Computed values

| Formula | Space group | Case | Theory | Remark | Result | measured |
|---|---|---|---|---|---|---|
| AlLa | Cmcm, #63 | - | B3LYP | - | volume 27.7 Å³ per atom | - |
| CsCl-type cesium iodide | Pm-3m, #221 | at the r2SCAN+rVV10 geometry | HSE06 with spin-orbit coupling | - | calculated least direct gap 4.69 eV | band gap 6.2 eV |
| matlockite-type lead fluorobromide | - | - | optB88-vdW | - | elastic constant C33 43.9 GPa; elastic constant C44 19.6 GPa; elastic constant C66 29.2 GPa | - |
| α-tin monosulfide | Pnma, #62 | - | vdW-DF2 | - | longitudinal speed of sound 2.84 km/s; transverse speed of sound 1.62 km/s; Debye temperature 168 K | longitudinal speed of sound 3715 m/s (ultrasonic pulse echo), transverse speed of sound 1701 m/s, or 1.701 km/s (ultrasonic pulse echo), Debye temperature 270 K (orthorhombic, 80 K) |
| CsIO3 | R3m | - | r2SCANh | - | calculated least direct gap 4.28 eV | band gap 4.2 eV (powder) |
| TlPbI3 | Cmcm | - | BEEF-vdW | - | energy of formation -0.71 eV per atom | - |
| anti-NiAs-type chromium monohydride | - | - | r2SCAN0 | - | elastic constant C33 160 GPa; elastic constant C44 60.0 GPa; elastic constant C66 75.2 GPa | - |
| L21 Co2GaTi | - | - | PBEsol | - | lattice constant a 5.753 Å | a = 5.848 Å (diffraction) |
| ferroelectric sodium nitrite | - | - | PBE | - | elastic constant C33 56.1 GPa; elastic constant C44 11.8 GPa; elastic constant C66 10.0 GPa | - |
| EuGeKS4 | P21, #4 | - | PBE0 | - | calculated band gap 1.74 eV | band gap 1.71 eV |
| Tl2CeP2S7 | P21/c | - | SCAN | - | spin moment of Ce 0.98 μB | - |
| GaZr2 | I4/mcm, #140 | - | r2SCANh | - | net moment 0.00 μB per atom | - |
| CrB-type niobium monoboride | Cmcm, #63 | - | PBE | - | volume 11.5 Å³ per atom | volume 11.39 Å³/atom (diffraction) |
| orthorhombic europium manganite | - | - | PBE0 | - | net moment 0.40 μB per atom | - |
| beta-iron(II) selenide | P4/nmm, #129 | - | r2SCANh | - | volume 22.8 Å³ per atom | volume 19.68 Å³/atom (293 K, diffraction) |
| lead(II) fluoride | Fm-3m, #225 | - | RPBE | without LO-TO splitting | top optical phonon 224 cm⁻¹ | highest zone-centre phonon 257 cm⁻¹ (300 K, Raman scattering) |
| B8Cd12Ge17O58 | P-4, #81 | geometry optimized with r2SCAN | r2SCAN0 | - | calculated band gap 4.91 eV | B8Cd12Ge17O58 (phase not stated): band gap 4.27 eV (powder) |
| ErPt3 | Pm-3m | - | rVV10 | - | lattice constant a 4.145 Å | a = 4.052 Å (X-ray powder diffraction) |
| YbAgGe | P-62m | - | optB86b-vdW | - | elastic constant C33 103 GPa; elastic constant C44 51.9 GPa; elastic constant C66 31.2 GPa | C33 39.7 GPa (ZrNiAl type, single crystal, 4.2 K, ultrasonic phase comparison), C44 34.4 GPa (ZrNiAl type, single crystal, 4.2 K, ultrasonic phase comparison), C66 25 GPa (single crystal, 4.2 K, zero magnetic field, ultrasonic phase comparison) |
| LiLuF4 | I41/a | - | B3LYP | - | elastic constant C33 168 GPa; elastic constant C44 41.8 GPa; elastic constant C66 27.8 GPa | - |
| C15 HfMo2 | - | - | r2SCAN+rVV10, corrected for spin-orbit coupling | - | energy of formation -0.17 eV per atom | formation enthalpy -19.2 kJ/mol (powder, high-temperature direct synthesis calorimetry) |
| Th3P4-type La3Se4 | - | - | AM05 | - | net moment 0.00 μB per atom | - |
| hexagonal FeGe | P6/mmm | - | rev-vdW-DF2 | - | energy of formation -0.12 eV per atom | - |
| ClO3PbV | Pnma, #62 | - | vdW-DF2 | - | energy of formation -2.19 eV per atom | - |
| Ga2Ru | Fddd, #70 | - | HSE06 | - | energy of formation -0.56 eV per atom | formation enthalpy -123 kJ/mol (give or take 0.017, by direct synthesis calorimetry) |
| spinel cadmium chromium sulfide | Fd-3m, #227 | - | PBE | - | static permittivity 13.4 | static permittivity 9.79 (spinel, 300 K) |
| cobalt carbonate | R-3c, #167 | - | BLYP | - | spin moment of Co 2.50 μB | - |
| Li2O6TeW | P21/c, #14 | - | revPBE+D3 | - | energy of formation -1.84 eV per atom | - |
| zirconium trichloride | P63/mcm, #193 | - | PBE0 | - | calculated band gap 1.89 eV | - |
| ferroelectric lithium tantalate | - | - | r²SCAN | - | energy of formation -2.95 eV per atom | formation enthalpy -1419.2 kJ/mol, or -2.9418 eV/atom (hexagonal, 298 K) |
| InKS2 | C2/c, #15 | at the r2SCAN+rVV10 geometry | G0W0 and the Bethe-Salpeter equation, for the lowest exciton, which may be dark or indirect | - | calculated optical gap 3.63 eV | - |
| YbP | Fm-3m | - | optB88-vdW | - | elastic constant C33 174 GPa; elastic constant C44 25.3 GPa; elastic constant C66 25.3 GPa | C44 62 GPa (NaCl structure, single crystal, Brillouin scattering) |